First-principles data

GaSb | GGA-PBE (remark: without LO-TO splitting) | maximum zone-center phonon frequency (no LO-TO splitting) 212 cm-1; vs expt.: highest zone-centre phonon = 226 cm⁻¹ (by Raman scattering, on a bulk sample)
1T-PtSe2, +2.4% strain along the [1-100] axis, no transverse cell relaxation | PBE+D3(BJ) (remark: without LO-TO splitting) | maximum zone-center phonon frequency (no LO-TO splitting) 213 cm-1
Al3SbAs2 (space group P3m1), +4.5% shear strain between [11-20] and [1-100] | PET-OMat-S (machine-learned potential) (remark: without LO-TO splitting) | maximum zone-center phonon frequency (no LO-TO splitting) 354 cm-1
Mg2SnSiO6 (space group R3), on the lattice of Mg2GeSiO6 | GGA-PBEsol (remark: without LO-TO splitting) | maximum zone-center phonon frequency (no LO-TO splitting) 756 cm-1
GaB7N4As4 (space group Pmm2) | GFN1-xTB (tight binding) (remark: without LO-TO splitting) | maximum zone-center phonon frequency (no LO-TO splitting) 1233 cm-1
GeWTe8 (space group P422) | PET-MAD-S 1.6 (machine-learned potential) (remark: without LO-TO splitting) | maximum zone-center phonon frequency (no LO-TO splitting) 175 cm-1
LiAgCl2 (space group P3m1) | GGA-PBE (remark: without LO-TO splitting) | maximum zone-center phonon frequency (no LO-TO splitting) 321 cm-1
cubic Na2S, +1.6% equibiaxial strain in (001) | GGA-PBE (remark: without LO-TO splitting) | maximum zone-center phonon frequency (no LO-TO splitting) 189 cm-1
hexagonal-diamond Ge, under 1.5 GPa | AM05 (remark: without LO-TO splitting) | maximum zone-center phonon frequency (no LO-TO splitting) 293 cm-1; vs expt.: Ge (4-layer polytype, P63/mmc) at ambient pressure: highest zone-centre phonon = 299 cm⁻¹ (powder, Raman)
L10 PtPd, -1% equibiaxial strain in (001) | EAM (force field) (remark: without LO-TO splitting) | maximum zone-center phonon frequency (no LO-TO splitting) 195 cm-1
PtS2, ultrathin sheet | PW91 (remark: without LO-TO splitting) | maximum zone-center phonon frequency (no LO-TO splitting) 329 cm-1
LaCuTi2O6 (space group P4/mmm) | DFT-LDA (remark: without LO-TO splitting) | maximum zone-center phonon frequency (no LO-TO splitting) 818 cm-1
ScOCl (space group P4/nmm) | GGA-PBE (remark: without LO-TO splitting) | maximum zone-center phonon frequency (no LO-TO splitting) 601 cm-1
alpha-cristobalite GeO2 (space group P4_12_12), +1.2% equibiaxial strain in (001) | PET-OMat-S (machine-learned potential) (remark: without LO-TO splitting) | maximum zone-center phonon frequency (no LO-TO splitting) 891 cm-1; vs expt.: unstrained GeO2 (rutile, P42/mnm): highest zone-centre phonon = 870 cm⁻¹ (single crystal, B2g, Raman)
KAlF4 (space group I-4m2) | GGA-PBEsol (remark: without LO-TO splitting) | maximum zone-center phonon frequency (no LO-TO splitting) 776 cm-1
ordered KAgSe0.5Te0.5 (space group P4mm), +2% equibiaxial strain in (001) | PET-OMat-S (machine-learned potential) (remark: without LO-TO splitting) | maximum zone-center phonon frequency (no LO-TO splitting) 123 cm-1
wurtzite AlSb (space group P6_3mc) | GGA-PBEsol (remark: without LO-TO splitting) | maximum zone-center phonon frequency (no LO-TO splitting) 319 cm-1; vs expt.: AlSb (F-43m): highest zone-centre phonon = 319 cm⁻¹ (infrared reststrahlen reflectivity)
CoNiSn2 (space group Pmma) | SevenNet-0 (machine-learned potential) (remark: without LO-TO splitting) | maximum zone-center phonon frequency (no LO-TO splitting) 214 cm-1
MgZn3F8 (space group Immm) | MACE-MPA-0 (machine-learned potential) (remark: without LO-TO splitting) | maximum zone-center phonon frequency (no LO-TO splitting) 483 cm-1
ordered Cd0.5Hg0.5S (space group P-4m2) | GGA-PBEsol (remark: without LO-TO splitting) | maximum zone-center phonon frequency (no LO-TO splitting) 279 cm-1
Mg3Cu3Bi4 (space group P-43m) | PET-OMAD-S (machine-learned potential) (remark: without LO-TO splitting) | maximum zone-center phonon frequency (no LO-TO splitting) 192 cm-1
GeZrO4 (space group Cmmm) | SevenNet-l3i5 (machine-learned potential) (remark: without LO-TO splitting) | maximum zone-center phonon frequency (no LO-TO splitting) 740 cm-1; vs expt.: GeZrO4 (I41/a): highest zone-centre phonon = 802 cm⁻¹ (powder, Raman spectroscopy)
CrB-type CaSi (space group Cmcm) | GGA-PBE (remark: without LO-TO splitting) | maximum zone-center phonon frequency (no LO-TO splitting) 368 cm-1; vs expt.: CaSi (Cmcm): highest zone-centre phonon = 355.9 cm⁻¹ (film, micro-Raman at room temperature)
Cr6SiAs (space group Pm-3) | MACE-MPA-0 (machine-learned potential) (remark: without LO-TO splitting) | maximum zone-center phonon frequency (no LO-TO splitting) 322 cm-1
BaPbHf2O6 (space group P4/mmm) | GGA-PBEsol (remark: without LO-TO splitting) | maximum zone-center phonon frequency (no LO-TO splitting) 756 cm-1
Y2ScAlO6 (space group P-6m2) | DFT-LDA (remark: without LO-TO splitting) | maximum zone-center phonon frequency (no LO-TO splitting) 854 cm-1
Ru3CN2 (space group Amm2) | PET-OMat-S (machine-learned potential) (remark: without LO-TO splitting) | maximum zone-center phonon frequency (no LO-TO splitting) 691 cm-1
In2GaAsSb2 (space group P3m1), +2% strain along the [1-100] axis, no transverse cell relaxation | GGA-PBE (remark: without LO-TO splitting) | maximum zone-center phonon frequency (no LO-TO splitting) 197 cm-1
ordered Hg0.5Cd0.5CO3 (space group R-3) | MACE-MPA-0 (machine-learned potential) (remark: without LO-TO splitting) | maximum zone-center phonon frequency (no LO-TO splitting) 1330 cm-1
ordered Cd0.25Hg0.75Te (space group P-4m2) | PET-OMat-S (machine-learned potential) (remark: without LO-TO splitting) | maximum zone-center phonon frequency (no LO-TO splitting) 136 cm-1
Ti2CN (space group P4/mmm), under 8 GPa | GGA-PBE (remark: without LO-TO splitting) | maximum zone-center phonon frequency (no LO-TO splitting) 618 cm-1
FeB-type TiSi, +3% strain along the [010] axis, no transverse cell relaxation | GGA-PBE (remark: without LO-TO splitting) | maximum zone-center phonon frequency (no LO-TO splitting) 416 cm-1